Calculated properties

ScTlSe<sub>2</sub> (space group P6<sub>3</sub>/mmc) | HSE | computed lowest direct band-gap energy E<sub>dir</sub> 2.122 eV
InAl3PSb3 (space group R3m), on the lattice of GaAl3PSb3 | HSE12s | computed lowest direct band-gap energy E<sub>dir</sub> 1.151 eV
Pb2SSe (space group C2/m), -3% biaxial strain in the (001) plane | HSE | computed lowest direct band-gap energy E<sub>dir</sub> 0.603 eV [lab value: unstrained PbS0.5Se0.5 (alloy, Fm-3m): band gap = 0.33 eV (300 K)]
SrCa<sub>4</sub>O<sub>5</sub> (space group C2/m), (001) in-plane biaxial strain of +1.6% | HISS | computed lowest direct band-gap energy E<sub>dir</sub> 6.333 eV